Computed values

KBiTe2 in R-3m, No. 166 was studied in PBE (remark: without LO-TO splitting), where its highest phonon wavenumber at q = 0 (without LO–TO splitting) equals 124 cm-1. FePtPd2 in Fm-3m (at 8 GPa) was studied in PBEsol, where its N(E) within ~0.2 eV of E_F equals 0.830 states/eV per atom, its mean carrier speed at the Fermi energy equals 3.037 10⁵ m/s, its spin polarization near E_F equals -18.06 % and its highest spin magnetic moment among all atomic sites equals 3.159 μB. TaVO5 in Pmc21, No. 26 was studied in PBEsol (remark: doubtful: it relaxed to a cell whose proportions differ from the given one's by over 8%), where its cell volume per atom equals 16 Å^3/atom. Experimentally, TaVO5 (Pnma) has a volume of 16.19 Å³/atom (diffraction). KAg3Li4S4 in P-43m was studied in MS2, where its theoretical smallest direct gap equals 1.195 eV.